Computed values

At the HISS level, orthorhombic K2PdSe10 (No. 55) (on the r2SCAN+rVV10 structure) shows a calculated least direct gap of 1.95 eV.

At the vdW-DF3-opt2 level, marcasite FeTe2 (No. 58) shows an energy of formation of -0.21 eV per atom. In the lab, FeTe2 (Pnnm) shows a formation enthalpy of -17.3 kcal/mol (ε, 298 K).

At the r2SCAN meta-GGA level, wulfenite (PbMoO4) (I41/a) shows a calculated least direct gap of 3.13 eV.

At the DFT-LDA level, orthorhombic InKO6Te2 (No. 62) shows a calculated band gap of 2.59 eV.

At the r2SCAN meta-GGA level, lorándite AsS2Tl shows a cohesive energy of 3.05 eV per atom.

At the HSEsol level, BaFe12O19 (P63/mmc) shows a volume of 10.6 Å³ per atom. Experimentally, BaFe12O19 (P63/mmc) has a volume of 10.75 Å³/atom (diffraction).

At the MS2 level, HgCr2S4 (Fd-3m) shows a spin moment of Cr of 2.69 μB. As measured, HgCr2S4 (Fd-3m) has an ordered moment of 2.71 μB (for Cr, 4.2 K).

At the revPBE level, orthorhombic NaO5V2 (No. 59) shows a static permittivity of 11.4. In the lab, NaO5V2 (Pmmn) shows a static permittivity of 7.5 (single crystal, along c, far-infrared interference fringes at 1.2 THz).

At the vdW-DF2 level, AuCu3-type LaPd3 shows an energy of formation of -0.88 eV per atom.

According to SCAN, Nowotny–Juza LiPZn has a lattice constant a of 5.685 Å. In experiments on LiPZn (F-43m), a = 5.76 Å.

At the optB86b-vdW level, CsOs2O6 (Fd-3m) shows an energy of formation of -1.39 eV per atom.

At the DFT (PBEsol) level, zircon-type O4VYb shows an energy of formation of -2.78 eV per atom.

At the r2SCAN0 level, Si2ON2 (Cmc21) shows a bulk modulus of 146 GPa.

According to SCAN, hexagonal Ge3Mo5 (No. 193) has a lattice constant a of 7.377 Å and a lattice constant c of 5.099 Å.

At the r2SCAN+rVV10 level, cyclohexasulfur (S) shows a lattice constant a of 10.724 Å and a lattice constant c of 4.176 Å. As measured, S (R-3) has a = 10.818, c = 4.28 Å (rhombohedral S6, hexagonal axes).

According to LAK, infinite-layer LaNiO2 (remark: in its own antiferromagnetic order) has a net moment of 0.00 μB per atom.